CsAgF<sub>3</sub> (I4/mcm) by PET-OMat-S (machine-learned potential) → volume per atom 19 Å³ per atom; vs experiment: volume = 17.94 Å³/atom (diffraction)
Al3AsSb2 (Cm) by PET-OMat-S (machine-learned potential) → volume per atom 28 Å³ per atom
HfVNiSi2 (I-4m2) by PBEsol → crystallographic density D<sub>x</sub> 8.016 g/cm³, average nearest-neighbor distance 2.430 Å, lattice parameter a 3.737 Å, c 10.21 Å, average nearest-neighbor distance at the 8-coordinate V site 2.490 Å
CuPt-ordered InP<sub>0.5</sub>As<sub>0.5</sub> (R3m), under biaxial strain of +1.5% in the (0001) plane by PET-OMAD-S+D3(BJ) (machine-learned potential) (remark: without LO-TO splitting) → top zone-centre optical mode 311 cm⁻¹
Nb2AlC MAX phase (P63/mmc) by PBEsol → volume per atom 14 Å³ per atom
wurtzite magnesium telluride (P6<sub>3</sub>mc), under biaxial strain of -1% in the (11-20) plane by SCAN → volume per atom 33 Å³ per atom; vs experiment: unstrained MgTe (P63mc): volume = 32.42 Å³/atom (diffraction)
SnWS<sub>4</sub> (P2/m) by rev-vdW-DF2 → volume per atom 21 Å³ per atom
In<sub>3</sub>PAsSb (P3m1) by PBEsol → volume per atom 29 Å³ per atom
Bi<sub>2</sub>O<sub>2</sub>S (bismuth oxysulfide) (I4/mmm) by HSE06@PBE → calculated smallest valence-to-conduction band gap at the same k-point 2.261 eV
W<sub>3</sub>SnSSe<sub>7</sub> (P3m1) by PBE+D3(BJ) → volume per atom 21 Å³ per atom
VSnS<sub>4</sub> (P3m1), (0001)-plane biaxial strain: -2.25%, cell clamped out of plane by PBE+D3(BJ) → average nearest-neighbor distance 2.450 Å, min. Sn–1NN distance 2.509 Å, maximum first-shell Sn–neighbour separation r<sub>max</sub> 2.511 Å
InGa<sub>3</sub>Se<sub>3</sub>S (P3m1), under biaxial strain of +2% in the (0001) plane by PBE+D3(BJ) → relative change in the (0001) interplanar spacing -1.385 %
rocksalt sodium bromide (Fm-3m), under biaxial strain of +0.75% in the (111) plane by r²SCAN+D3(BJ) → volume per atom 26 Å³ per atom; vs experiment: unstrained NaBr (Fm-3m): volume = 26.64 Å³/atom (diffraction)
Al<sub>7</sub>As<sub>6</sub>Sb (R3m) by PET-OMAD-S (machine-learned potential) → formation energy per atom -0.4 eV atom⁻¹
Co<sub>4</sub>Ni<sub>3</sub>Cu (Pmmm) by PET-OMat-S (machine-learned potential) → isotropic shear modulus μ (Hill approximation) 83.74 GPa, VRH Young's modulus 218.9 GPa
Pd2CrO4 (Fd-3m) by r2SCAN → total magnetic moment per atom 0.0 μB/atom
MgCdZn<sub>2</sub>Si<sub>2</sub>O<sub>8</sub> (C2), under biaxial strain of -1.5% in the (010) plane by MACE-MPA-0 (machine-learned potential) → strain energy 1.640 meV/atom, average in-plane normal stress (+ tensile, − compressive) -1.433 GPa
Sr<sub>2</sub>TiSnO<sub>6</sub> (I4/m) by PBE0 → calculated smallest valence-to-conduction band gap at the same k-point 5.228 eV
CoNiSi4 (R-3m), +0.75% uniaxial strain along [0001] by PBEsol → calculated band-gap energy 0.0 eV
TiTaGe<sub>2</sub>Si<sub>2</sub> (F222) by r2SCAN → volume per atom 15 Å³ per atom
FeCo<sub>3</sub> (Pm-3m) by EAM (force field) → E − E(Cmmm) 5.17 meV/atom
Sr<sub>3</sub>Hf<sub>2</sub>SnO<sub>9</sub> (P-3m1), (0001)-plane biaxial strain: +1.6%, cell clamped out of plane by WC → electron band mass 0.38 m0
Ga<sub>3</sub>Al<sub>4</sub>P<sub>7</sub> (R3m), R3m configuration, 14% heteroatomic pairs by r2SCAN → formation energy per atom -0.7 eV atom⁻¹
zincblende Si<sub>0.5</sub>Sn<sub>0.5</sub> by PBEsol → crystallographic density D<sub>x</sub> 4.523 g/cm³, average nearest-neighbor distance 2.596 Å, lattice parameter a 5.996 Å, average nearest-neighbor distance at the 4-coordinate Sn site 2.596 Å
ThSbTe (P4/nmm) by r²SCAN+SOC → volume per atom 30 Å³ per atom
Li<sub>2</sub>GaAlO<sub>4</sub> (C2/m), under biaxial strain of +3% in the (010) plane by PBEsol → electron band mass 0.44 m0
ordered Ga<sub>0.25</sub>Al<sub>0.75</sub>N (P-43m), under 16 GPa pressure by PBEsol → lowest zone-center optical phonon frequency (negative if imaginary) 242.8 cm⁻¹, average electronic part of the relative permittivity 4.767, long-wavelength index of refraction (isotropic average) 2.183, birefringence n<sub>∥</sub> − n<sub>⊥</sub> relative to the optic axis 0.000
CoPtSi<sub>2</sub> (P4/mmm) by PBEsol → volume per atom 12 Å³ per atom
defect chalcopyrite mercury gallium selenide by PBE → hole eff. mass (directional harmonic avg.) 0.250 m0
Ti<sub>2</sub>HfO<sub>5</sub> (Cm), under biaxial strain of +1.2% in the (001) plane by PBEsol → volume per atom 12 Å³ per atom
Ru2Ni (P4/nmm), -1% biaxial strain in the (100) plane by PET-MAD-S 1.6 (machine-learned potential) → volume per atom 12 Å³ per atom
ordered Mg<sub>0.5</sub>Cd<sub>0.5</sub>O (P4mm), in the unit cell of MgGeO<sub>2</sub> by LDA+U → density of states N(E) averaged over approximately E<sub>F</sub> ± 0.2 eV 0.250 states/eV per atom, Fermi velocity averaged over the Fermi surface 3.481 10⁵ m/s